Computed values

formula	space group	system	functional	remark	result	experimental value
Co5 Cu1	Cmmm, #65	-	GGA-PBEsol	-	density of states within about 0.2 eV of the Fermi energy 1.041 states/eV per atom; spin polarisation in the vicinity of the Fermi level -69.53 %	-
C3 Ta1 Ti3	Cmcm, #63	+0.8% (010) biaxial strain	HSE06 hybrid DFT	-	V/N 11.6 Å³ per atom	-
Au1 Pd5 Sn3	P6_3/mcm, #193	-	GGA-PBEsol	-	calculated band-gap energy 0.00 eV	-
Hf1 Ir1 O6 Sr2	C2/m, #12	-	HSE06 hybrid DFT	-	formation energy per atom -2.56 eV atom⁻¹	-
Eu1 Se2	Immm, #71	-	GGA-PBEsol	-	total magnetic moment per atom 2.00 μB/atom	Eu1 Se2 (tetragonal, I4/mcm): saturation moment per atom 2.333 μB (single crystal, in a saturating field, 2 K, isothermal magnetisation)
Ni1 P2 Pd1 Zr4	Pm, #6	-	PET-OMat-S (machine-learned potential)	-	lowest q = 0 optical phonon frequency ν_opt (minus sign if imaginary) 104.7 cm-1	-
Cd1 Ge1 Mg1	F-43m, #216	-	GGA-PBEsol	-	lowest q = 0 optical phonon frequency ν_opt (minus sign if imaginary) 135.8 cm-1	-
Ca1 F6 Li1 Lu1	P3, #143	uniaxially strained by -0.8% along [1-100]	HSE06 hybrid DFT	-	calculated band-gap energy 10.29 eV	-
Mg2 O4 Si1	P-3m1, #164	-2.4% equibiaxial strain in (0001), other strain components zero	GGA-PBEsol	doubtful: two programs disagree under PBEsol	E(ε) − E(0) 11.06 meV per atom	-
Au2 Mn1 Pd9	P4/mmm, #123	-	GGA-PBEsol	-	V/N 14.8 Å³ per atom	-
F3 H1 Li4	Pm-3m, #221	+1.5% uniaxial deformation along [111], cell otherwise fixed	TPSSh	-	calculated band-gap energy 8.24 eV	-
Au1 Cu4 U1	F-43m, #216	+2.4% uniaxial deformation along [001], cell otherwise fixed	HSE06 hybrid DFT	not the ground state	calculated band-gap energy 0.00 eV	unstrained Au1 Cu4 U1 (AuBe5 type, F-43m): band gap 0 eV (a metal, no gap)